DFT results

Within rVV10, HfZrS3Te [P3m1] (biaxially strained by +1.5% in the (0001) plane) (remark: without LO-TO splitting) is found to have a highest optical phonon frequency at Γ of 303 cm⁻¹.
Within HSE06 hybrid DFT, Ta3Ag [Pm-3n] is found to have a ΔHf of 0.30 eV atom⁻¹.
Within DFT (PBEsol), LuSc3Ti2Co6 [Cm] is found to have a mean separation ⟨d⟩ between scandium and its 14 closest neighbors of 2.843 Å and a mean separation ⟨d⟩ between lutetium and its 14 closest neighbors of 2.860 Å.
Au4Mg3In5 [P-43m] was studied in HSE06 hybrid DFT, where its bulk modulus K equals 70 GPa.
Within DFT-LDA, TlAu2Sb [Pm] is found to have an electronic DOS in a window of about ±0.2 eV centered on the Fermi energy of 0.383 states/eV per atom.
Within SCAN, AuRhS2 [R-3m] (remark: doubtful: it includes the strain energy of another functional's geometry) is found to have a ΔHf of -0.52 eV atom⁻¹.
Within vdW-DF3-opt1, PdCu2In [P4/mmm] is found to have a ΔHf of -0.19 eV atom⁻¹.
Within r2SCAN meta-GGA, Mn2As [P4/nmm] (under uniaxial strain of +3% in the [100] direction) is found to have a lattice parameter c of 6.499 Å, a crystal density of 6.450 g/cc, a ⟨dNN⟩ of 2.573 Å, a minimum first-shell coordination distance d_min of Mn of 2.564 Å and a distance from manganese to the furthest atom in its first coordination sphere of 3.484 Å. As measured, unstrained Mn2As (tetragonal Cu2Sb-type, P4/nmm) has a = 3.78, c = 6.28 Å.
Within DFT (PBEsol), NbW2RuC4 [Cmm2] is found to have an intrinsic resistivity at 300 K of 25.9 μΩ·cm.
GeBiTe3 [R-3] was studied in SCAN+rVV10, where its ΔHf equals -0.11 eV atom⁻¹.
InAl5N4P2 [P3m1] was studied in r2SCAN+D4, where its electronic DOS in a window of about ±0.4 eV centered on the Fermi energy equals 0.110 states/eV per atom.
Within GW (G0W0 from PBEsol), ordered Si0.5Ge0.5 [P3m1] (at p = 1.5 GPa) is found to have a calculated smallest direct gap of 1.360 eV.
MgGeP2 [I-42d] was studied in DD-RSH-CAM, where its calculated bandgap energy equals 2.19 eV. When MgGeP2 (sphalerite, F-43m) is measured, the band gap is 2.0 eV.
Cs3SO4F [P-43m] was studied in r2SCAN meta-GGA, where its average volume per atom equals 23.2 Å^3/atom.
Within PET-OMat-S (machine-learned potential), Sc3Pd2Ga [P4/mmm] is found to have a ΔHf of -0.81 eV atom⁻¹.
alpha-GaN (under uniaxial strain of -2.4% in the [1-100] direction) was studied in SOGGA11, where its average volume per atom equals 11.3 Å^3/atom. Measurements on unstrained GaN (P63mc) find a volume of 11.52 Å³/atom (diffraction).
VTiCN [R3m] (at p = 7.5 GPa) was studied in AM05, where its average volume per atom equals 8.9 Å^3/atom.
Within PET-OMAD-S (machine-learned potential), Sr6ZrO8 [Fm-3m] is found to have an arithmetic mean of the Voigt and Reuss shear moduli of 54.99 GPa, an E_Hill of 137.4 GPa, a c11 of 169.3 GPa, a c12 of 52.30 GPa, a c44 of 52.75 GPa and a Poisson's ratio (Voigt–Reuss–Hill average) of 0.249.
Within DFT (PBEsol), TeO2 [P212121] (remark: doubtful) is found to have an a-axis lattice constant of 4.294 Å. As measured, TeO2 (P212121) has a = 4.343 Å (single crystal, 296 K, single-crystal X-ray diffraction, on the paper's own axes).
CdZn3Te4 [R3m] was studied in PET-MAD-S 1.6 (machine-learned potential), where its average κL at 300 K equals 7.399 W/m-K, its κph(300 K) perpendicular to the c axis equals 8.522 W/m-K, its lattice thermal conductivity κL along c at 300 K equals 5.154 W/m-K and its mean phonon thermal conductivity κph at 300 K, excluding phonon-isotope scattering equals 7.627 W/m-K.
Within BEEF-vdW, Tl3IBr2 [Immm] is found to have a ΔHf of -1.02 eV atom⁻¹.
YZn3Co2 [Cmmm] was studied in HSE06 hybrid DFT, where its average volume per atom equals 16.1 Å^3/atom.
Within DFT (PBEsol), ScLiSTe [R-3m] is found to have an electron band mass of 1.93 mₑ.
RhBiS [P213] was studied in r2SCAN meta-GGA (remark: without LO-TO splitting), where its highest optical phonon frequency at Γ equals 311 cm⁻¹.